crystal	space group	system	method	mean atomic volume [Å³ per atom]	experiment
AuGeTe₄	C2/m	-1.2% biaxial strain parallel to (010)	MACE-MPA-0 (machine-learned potential)	27.6	-
Cs3TeO4F	P-43m	-	DFT-HSE06	26.8	-
ZrNiB4	Cmmm	-	PET-OMat-S (machine-learned potential)	8.9	-
AgZn₂AlTe₄	I-42m	-	DFT-HSE06	29.9	-
Ti₂V₂C₃N	Cmmm	-	PET-MAD-S 1.6 (machine-learned potential)	9.5	-
Pt₂PdAl	Fmmm	-	optB88-vdW	15.1	-
Ag₂GaBSeS₃	P1	-	DFT-PBEsol	18.9	-
Sc₄Bi₂AsTe	Cmmm	-	DFT-PBEsol	24.2	-
CN	Pnnm	+2.4% biaxial strain parallel to (010)	MACE-MPA-0 (machine-learned potential)	6.5	-
NaCl-type SrSe	-	-	optB88-vdW	30.9	volume = 30.23 Å³/atom (diffraction)
VAu	P2/m	-	SevenNet-l3i5 (machine-learned potential)	15.8	-
NiAu₂Zn	P4mm	-	DFT-r2SCAN	14.6	-
spinel Si₃N₄	-	uniaxial strain ε = +0.8% along [001]	DFT (LDA)	8.2	unstrained Si3N4 (P63/m): volume = 10.39 Å³/atom (200 K, diffraction)
Ag₄TeSe₅	I4/m	-	DFT-r2SCAN	21.8	-
ZrGaSe	P4/nmm	-	SevenNet-0 (machine-learned potential)	19.9	-
SrZnO2	R-3m	+2% biaxial strain in the (10-10) plane	SevenNet-0 (machine-learned potential)	20.1	unstrained SrZnO2 (Pnma): volume = 13.90 Å³/atom (diffraction)